Calculated properties

Cs(NO3)2 (space group C2/c); r2SCAN (remark: the magnetic order is undecided); largest site-resolved magnetic moment 0.12 μB; net magnetization 0.08 T
6H-Ba3ScIr2O9; r2SCAN (remark: the magnetic order is undecided); largest site-resolved magnetic moment 0.14 μB; net magnetization 0.04 T; absolute DOS spin polarization at E_F 17 %; energy of the lowest non-ferromagnetic order relative to the ferromagnetic state 1 meV per magnetic atom
FeTa2O6 (space group P42/mnm); r2SCAN; largest site-resolved magnetic moment 3.46 μB; net magnetization 0.00 T; energy of the lowest non-ferromagnetic order relative to the ferromagnetic state -3 meV per magnetic atom [measured: ordered moment = 4.08 μB (for Fe)]
ScMoN2 (space group R-3m); r2SCAN; largest site-resolved magnetic moment 0.68 μB; net magnetization 0.00 T; absolute DOS spin polarization at E_F 0.00 %; energy of the lowest non-ferromagnetic order relative to the ferromagnetic state -33 meV per magnetic atom
double perovskite Ca2FeTaO6; r²SCAN+U; largest site-resolved magnetic moment 4.03 μB; net magnetization 0.00 T; energy of the lowest non-ferromagnetic order relative to the ferromagnetic state -19 meV per magnetic atom
NaFe6Ge6 (space group P6/mmm); r2SCAN; largest site-resolved magnetic moment 2.49 μB; net magnetization 0.00 T; absolute DOS spin polarization at E_F 0.00 %; energy of the lowest non-ferromagnetic order relative to the ferromagnetic state -36 meV per magnetic atom
MnSiO3 (manganese metasilicate) (space group P2_1/c); r²SCAN+U; largest site-resolved magnetic moment 4.23 μB; net magnetization 0.00 T; energy of the lowest non-ferromagnetic order relative to the ferromagnetic state -14.7 meV per magnetic atom
Mg2VO4 (space group I4_1/amd); r²SCAN+U (remark: the magnetic order is undecided); largest site-resolved magnetic moment 0.76 μB; net magnetization 0.16 T; energy of the lowest non-ferromagnetic order relative to the ferromagnetic state 0.0 meV per magnetic atom
YMgCo2Ni2 (space group Imm2); r²SCAN+rVV10; largest site-resolved magnetic moment 1.62 μB; net magnetization 0.46 T; absolute DOS spin polarization at E_F 13 %; energy of the lowest non-ferromagnetic order relative to the ferromagnetic state 33 meV per magnetic atom
TiFe5 (space group Cmmm); r2SCAN; largest site-resolved magnetic moment 2.63 μB; net magnetization 1.67 T; absolute DOS spin polarization at E_F 47 %
BaCaCu (space group Cmcm); r²SCAN+rVV10 (remark: the magnetic order is undecided); largest site-resolved magnetic moment 0.01 μB; net magnetization 0.01 T; absolute DOS spin polarization at E_F 8 %
Y3GaO (space group Pnma); r2SCAN; largest site-resolved magnetic moment 0.20 μB; net magnetization 0.22 T; absolute DOS spin polarization at E_F 66 %
InCrO3 (space group R-3); r2SCAN; largest site-resolved magnetic moment 2.44 μB; net magnetization 0.00 T; energy of the lowest non-ferromagnetic order relative to the ferromagnetic state -2 meV per magnetic atom [measured: InCrO3 (Pnma): ordered moment = 2.5 μB (for Cr, 1.5 K, neutron powder diffraction)]
TiZn8In7P8S8 (space group R3m); B3LYP; largest site-resolved magnetic moment 0.76 μB; net magnetization 0.00 T
Th3RuTe2 (space group Cmcm); r²SCAN+rVV10; largest site-resolved magnetic moment 0.05 μB; net magnetization 0.02 T; absolute DOS spin polarization at E_F 4 %
CuC3N7H4 (space group P-1); r²SCAN+rVV10; largest site-resolved magnetic moment 0.55 μB; net magnetization 0.00 T; energy of the lowest non-ferromagnetic order relative to the ferromagnetic state -8 meV per magnetic atom